r2SCAN predicts that EuCoAl3Si [Cmcm, No. 63] has a G-modulus of 63 GPa and a Young's modulus of 153 GPa.
r2SCAN predicts that PdSb2O6 [P4_2/mnm, No. 136] has a magnetic moment per atom of 0.0 μB per atom.
r2SCAN+U predicts that GaCrVF6 [R3] has a volume of 14 Å³ per atom.
derived from G0W0@HSE06 predicts that ordered Cs0.5K0.5H [R-3m, No. 166] (start: HSE06) has a band gap increase from HSE06 to G0W0 of 1.82 eV.
r2SCAN gives NiCrF6 [R-3, No. 148] a mass density of 4.09 g/cm3, an energy relative to the most stable decomposition products of -43 meV per atom and a cohesive energy per atom of 4.25 eV per atom.
r2SCAN+U predicts that Na2VIO7 [P-1, No. 2] has a volume of 13 Å³ per atom.
As measured, PbO (Pbcm) has a volume of 19.30 Å³/atom (diffraction). optB86b-vdW predicts that β-PbO has a volume of 20 Å³ per atom.
HSE06 gives LiBaLaWO6 [I-4, No. 82] a calculated band gap E_g of 4.7 eV.
r2SCAN+U predicts that Li2MgCr2O5 [C2, No. 5] has a magnetic moment per atom of 0.0 μB per atom.
r2SCAN+rVV10 predicts that RhSCl [P-3m1] has a volume of 19 Å³ per atom.
r2SCAN+D4 predicts that PCl4 [Cm, No. 8] has a volume of 32 Å³ per atom.
r2SCAN gives CsRbHfF6 [Cc, No. 9] a volume of 17 Å³ per atom.
Experimentally, Li2Si2O5 (phase not stated) has a formation enthalpy of -2560.9 kJ/mol, or -2.9491 eV/atom (single crystal, 298.15 K, solution calorimetry). r2SCAN predicts that Li2Si2O5 [P-4, No. 81] has a formation energy from the elements of -2.8 eV per atom.
PBEsol+DMFT at 600 K, paramagnetic gives LiMnP [Pnma, No. 62] (double counting: following, kelvin: 600) a DMFT spectral gap in the paramagnetic state of 0.7 eV, a largest long-lived local moment of the paramagnet along a single axis from dynamical mean-field theory of 4.3 μB and a largest single-axis instantaneous local moment from dynamical mean-field theory of 4.34 μB.
DFT (HSE06) predicts that Ag3Ni2F7 [Amm2, No. 38] (start: HSE06) has a HSE06 band gap before the G0W0 quasiparticle correction of 3.09 eV.
PBE gives SrF [Pm-3m, No. 221] (spin-paired calculation) a formation energy from the elements of -1.9 eV per atom.
r2SCAN+U gives SrCo2TeO6 [R3, No. 146] a volume of 12 Å³ per atom.
r2SCAN+U predicts that AgFeV2O7 [P-1, No. 2] has a formation energy from the elements of -1.9 eV per atom.
HSE06 gives ordered Cs0.5Li1.5Te [P-3m1, No. 164] a calculated smallest direct band-gap energy E_g,dir of 3.27 eV.
HSE06 gives YAcPdSe3 [Cmcm, No. 63] a calculated band gap E_g of 1.2 eV.
PBE gives Cs3Tl2In [I4/mmm] a magnetic moment per atom of 0.0 μB per atom.
r2SCAN predicts that Li2C3Se [R32, No. 155] has a calculated band gap E_g of 0.0 eV.
PBE gives EuGd2S4 [I-42d, No. 122] a calculated band gap E_g of 0.2 eV.
r2SCAN+rVV10 gives NdC4SeBr [Pm, No. 6] a G-modulus of 32 GPa and a Young's modulus of 82 GPa.